First-principles data

We ran GGA-PBE on the RuB2-type OsB2 (100) surface (8.7 Å thin film) and found that its γ_surf is 2.40 J m-2.
We ran PET-OMat-S (machine-learned potential) on a B_C center in Zr2CN in R-3m (substituted fraction x = 1/8) and found that its substitution energy E_sub is 1.02 eV.
When Si substituting for P (site 4 of 5) in Ga4AlP5 in Cm (1 in 15) is calculated with DFT-LDA, the unit-cell edge length a is 6.637 angstrom, the b lattice parameter is 3.835 angstrom, the c is 15.77 angstrom, the mean distance between the dopant and its 4 nearest neighbours is 2.375 angstrom and the per-atom volume change ΔV/V0 is 0.706 %.
We ran DFT-LDA on lautite (CuAsS) in Pnma and found that its N(E) within ~0.4 eV of EF is 0.101 states/eV per atom.
When a (10-10)-oriented slab of ZnTe (approx. thickness 7 Å, O instead of the outermost Te) is calculated with GLLB-SC, the theoretical Eg is 2.06 eV.
When a two-dimensional structure of Ga3Te2Se in Cm (layer number N = 1) is calculated with PBE0@PBE, the theoretical Eg is 2.86 eV. In the lab, Ga3Te2Se (alloy, C2/m) shows a band gap of 1.78 eV (nanostructure, room-temperature photoluminescence).
We ran GLLB-SC on the (001) surface of periclase (MgO) (17.0 Å thin film) and found that its theoretical Eg is 7.70 eV. Experiment gives bulk MgO (Fm-3m) a band gap of 7.7 eV (approximate).
We ran DFT-LDA on an In_Ge center in GeSb2Se4 in R3m (substituted fraction x = 1/4) (remark: doubtful: it includes the strain energy of another functional's geometry) and found that its substitution energy E_sub is -0.38 eV.
We ran GGA-PBEsol on the (010) surface of Pt3Ge in C2/m (11.7 Å film) and found that its average nearest-neighbour interatomic distance is 2.478 angstrom, its height difference between the highest and lowest nuclei in the film is 11.09 angstrom and its minimum distance between any two atoms is 2.395 angstrom.
When the ordered Ga0.75Al0.25N (11-20) surface in P3m1 (4.8 Å thin film) is calculated with GGA-PBEsol, the E_vac − E_CBM is 4.29 eV.
When Cu2NI in I-4m2 is calculated with DFT-LDA, the unit-cell edge length a is 3.541 angstrom and the c is 11.95 angstrom.
When NiRu in R-3m is calculated with WC, the N(E) within ~0.2 eV of EF is 1.339 states/eV per atom and the average Fermi velocity is 3.655 10⁵ m/s.
We ran DFT-LDA on the Cu2Sb-type MnAlGe (100) surface in P4/nmm (7.7 Å thin film) and found that its work function is 4.58 eV.
We ran GGA-PBEsol on the (11-20) surface of KTiS2 in R-3m (3.7 Å film) (remark: doubtful: it includes the strain energy of another functional's geometry) and found that its γ_surf is 0.30 J m-2.
When Cu3Ni in Pm-3m is calculated with BLYP, the N(E) within ~0.2 eV of EF is 0.497 states/eV per atom.
When the NbAs (100) surface in I41md (6.9 Å thin film) is calculated with GGA-PBEsol, the work function is 4.63 eV.
We ran DFT-LDA on InGaAl10N6P6 in P1 and found that its ΔE_mix vs. Cm GaAl5N3P3 and Cm InAl5N3P3 is 2.894 meV/atom.
We ran r²SCAN+SOC on ordered Hf0.75Ti0.25Se2 in C2/m and found that its N(E) within ~0.4 eV of EF is 0.128 states/eV per atom.
When MgZn5O6 in P31m is calculated with PBEsol+D3 (remark: doubtful: it includes the strain energy of another functional's geometry), the enthalpy of formation is -1.77 eV atom⁻¹.
When the Co2PdNi2 (110) surface in I4mm (5.3 Å thin film) is calculated with DFT-LDA, the average nearest-neighbour interatomic distance is 2.389 angstrom, the height difference between the highest and lowest nuclei in the film is 3.878 angstrom and the minimum distance between any two atoms is 2.329 angstrom.
When a Fe_Cu center (next to 2 Al and 10 Cu) in Cu5Al3 in C2/m (substituted fraction x = 1/15) is calculated with GGA-PBEsol, the N(E) within ~0.4 eV of EF is 0.382 states/eV per atom, the spin polarisation near the Fermi level is -19.04 %, the net spin magnetisation per cell is 2.497 μB and the largest on-site spin moment is 2.375 μB.
When the (11-20) surface of BeZnSTe in R3m (5.9 Å film) is calculated with GGA-PBE, the E_vac − E_CBM is 4.07 eV.
When a V_Hf^{0} center in HfZrCN in P3m1 (supercell size: 36 atoms, reference: pure elements) is calculated with PET-OMat-S (machine-learned potential), the defect formation energy is 6.38 eV.
When the CaV2O6 (110) surface in C2/m (13.7 Å thin film) is calculated with DFT-LDA (remark: doubtful: it includes the strain energy of another functional's geometry), the γ_surf is 0.68 J m-2.